DFT results

[BLYP] InCdSbS (R3m, No. 160) (remark: without LO-TO splitting): highest phonon wavenumber at q = 0 (without LO–TO splitting) = 239 cm^-1
[SevenNet-l3i5 (machine-learned potential)] PtNi4In intermetallic (P-6m2, No. 187): lowest zone-center optical phonon frequency (negative if imaginary) = -76.51 cm^-1
[r2SCAN+D3(BJ)] gamma-indium monoselenide, (10-10) in-plane biaxial strain of -2.4%: computed bandgap = 0.8 eV; vs experiment: unstrained InSe (R3m): band gap 1.35 eV (at an unstated temperature, from exciton peaks in transmission)
[r2SCAN] W2Ru4IrPt (C2), C2 order: electronic density of states near the Fermi level (within about 0.4 eV) = 0.505 states/eV per atom, configurational energy (Amm2 ordering taken as zero) = -2.898 meV atom⁻¹